Calculated properties

Q: What does r2SCAN give for MgPd2Al [Fm-3m] (spin-restricted)?
A: The ΔEf is -0.83 eV per atom.

Q: What does r²SCAN+rVV10 give for Ni2NbSe3 [P2_1/m]?
A: The ΔEf is -0.63 eV per atom.

Q: What does r2SCAN give for Li3CuSbO5 [P-1]?
A: The ΔEf is -1.73 eV per atom.

Task: estimate the HSE06 result for double perovskite Sr2AlNbO6.
Answer: ΔEf -3.10 eV per atom

Q: What does r2SCAN give for Hf3PtC [P4/mmm]?
A: The ΔEf is -0.81 eV per atom.

Task: estimate the r2SCAN result for Li8SiO6 [P6_3cm].
Answer: ΔEf -2.33 eV per atom

Task: estimate the r²SCAN+U result for Na3TiCl6 [P2_1/c].
Answer: ΔEf -2.01 eV per atom

Q: What does PBE give for LaUSe2 [R-3m]?
A: The ΔEf is -1.46 eV per atom.

Task: estimate the r2SCAN result for Sc3SiC [Pm-3m].
Answer: ΔEf -0.78 eV per atom

Q: What does r2SCAN give for V3PS3 [P6_3/m]?
A: The ΔEf is -1.11 eV per atom.

Task: estimate the r2SCAN result for Gd2MgSe4 [I-42d].
Answer: ΔEf -1.91 eV per atom

Task: estimate the PBE result for Zr [Pm-3n].
Answer: ΔEf 0.14 eV per atom

Q: What does PBEsol give for LiZnF3 [Pnma]?
A: The ΔEf is -2.53 eV per atom.

Task: estimate the r2SCAN result for CaNi4Mn3O12 [Im-3].
Answer: ΔEf -1.66 eV per atom

Task: estimate the r2SCAN result for K2Na2Zn3F10 [I4/mmm].
Answer: ΔEf -2.80 eV per atom

Q: What does r2SCAN give for antifluorite Li2Se [Fm-3m]?
A: The ΔEf is -1.43 eV per atom.
In experiments on Li2Se (Fm-3m), the formation enthalpy is -420 kJ/mol (298 K, thermochemical tables).